Simulation summary

Hf2SnO6 [Pbcn] by r2SCANh => computed band gap 5.55 eV
Ag3AsS4 [Pmn21] by r2SCAN => ρ 4.84 g/cm³, energy relative to competing phases -2 meV per atom, cohesion energy 3.06 eV/atom
10H-SiC [P3m1] by PBE => computed minimum direct band gap 3.12 eV; vs measured: SiC (cubic, F-43m): smallest direct gap = 6.0 eV (300 K)
Mg(ClO₄)₂·4H₂O [C2/m] by r2SCAN+D3 => magnetic moment per atom 0.00 μB/atom
B₂Cr₃Mn [F222] by r2SCAN => V/N 9.3 A^3/atom
AlNaS₆Sn₂ [I-42d] by r2SCAN => ρ 2.93 g/cm³, energy relative to competing phases 37 meV per atom, cohesion energy 3.70 eV/atom
CdI2-type CoI₂ by r2SCAN+rVV10 => site magnetic moment (max.) 2.50 μ_B, saturation magnetization 0.00 T, energy of the lowest non-ferromagnetic order relative to the ferromagnetic state -10.2 meV per magnetic atom
Fe₃Ni₃O₈ [C2/m] by r2SCAN => ρ 5.58 g/cm³, energy relative to competing phases 165 meV per atom, cohesion energy 4.93 eV/atom
CaEu4N3 [R-3m] by r2SCAN => ρ 6.49 g/cm³, energy relative to competing phases 8 meV per atom, cohesion energy 4.13 eV/atom, D(EF) 1.37 per eV per atom
Tl2Nb2F11 [I4/mmm] by r2SCAN (remark: the magnetic order is undecided) => magnetic moment per atom 0.07 μB/atom
Ag₄Mn [P-3m1] by PBE => ρ 9.37 g/cm³, energy relative to competing phases 132 meV per atom, cohesion energy 2.67 eV/atom, D(EF) 0.39 per eV per atom
CuLi₅N₂ [P6/mmm] by r2SCAN => computed band gap 0.48 eV
Cu₂O₂Rb [Cmcm] by r2SCAN => ρ 5.30 g/cm³, cohesion energy 3.77 eV/atom
BiF₆Ir [R-3m] by r2SCAN => ρ 8.72 g/cm³, energy relative to competing phases 117 meV per atom, cohesion energy 3.79 eV/atom
K₂O₄W [Fd-3m] by HSE06 => computed minimum direct band gap 6.66 eV
ZnMn2(BO3)2 [P21212] by a study of an altermagnet's splitting in HSE06 (with r2SCAN's k-mesh correction) (remark: from a coarse k-mesh) => HSE06-calculated average altermagnetic (AM) splitting of opposite-spin bands 0.074 eV
Cu₂Li₄Se₃ [P-3m1] by r2SCANh => computed minimum direct band gap 2.30 eV, ρ 4.27 g/cm³
cubic HfO₂ by HSE06 => computed minimum direct band gap 5.42 eV, ρ 10.82 g/cm³, energy relative to competing phases 76 meV per atom; vs measured: density = 10.43 g/cm³ (cubic); HfO2 (monoclinic, P21/c): smallest direct gap = 5.61 eV (powder, 300 K, diffuse reflectance)
OsSeTe [Pmn2₁] by r2SCAN => computed minimum direct band gap 1.17 eV
MgNiP [P6₃/mmc] by r2SCAN => V/N 14.8 A^3/atom
IF [C2/c] by r2SCAN => computed minimum direct band gap 1.36 eV
P₄Ti₃ [I-43d] by r2SCAN => ρ 4.27 g/cm³, energy relative to competing phases 272 meV per atom, cohesion energy 4.80 eV/atom, D(EF) 0.24 per eV per atom
Cl₃K₂Tl [Cmmm] by PBE0 => heat of formation -1.70 eV/atom
K₂SSe₂ [Cmc2₁] by r2SCAN => heat of formation -0.93 eV/atom
geversite (PtSb₂) by PBE => ρ 10.35 g/cm³, energy relative to competing phases -143 meV per atom, cohesion energy 4.11 eV/atom, D(EF) 0.13 per eV per atom; vs measured: density = 10.91 g/cm³ (geversite, from X-ray cell)
C₄CuN₃ [R-3c] by r2SCAN+rVV10 => V/N 11.0 A^3/atom
RbKMnCl5 [Pmmm], double counting: following, kelvin: 600 by PBEsol+DMFT at 600 K, paramagnetic => DMFT band gap in the paramagnetic phase 0.2 eV, maximum persistent local magnetic moment along one axis in the paramagnetic state (DMFT) 4.1 μ_B, largest equal-time local moment ⟨m_z²⟩^(1/2) from dynamical mean-field theory (DMFT) 4.15 μ_B
MgNTi₂ [P6₃/mmc] by r2SCAN => V/N 14.6 A^3/atom
F₈Pd₂Zr [I422], spin polarization neglected by r2SCAN => computed band gap 1.05 eV
alpha-LiFeO2-type InLiO₂ by r2SCAN => computed minimum direct band gap 3.21 eV
RhPt8Pb [I4/mmm] by the learned potential PET-MAD, at its own relaxed structure and not DFT's => MLIP-relaxed volume 15.94 A^3/atom, formation energy ΔEf with structures relaxed and evaluated by a machine-learned interatomic potential -0.037 eV/atom, energy relative to competing phases from a machine-learning potential at its own optimized geometries 50 meV per atom
MnPV [P-62m] by r2SCAN => magnetic moment per atom 0.24 μB/atom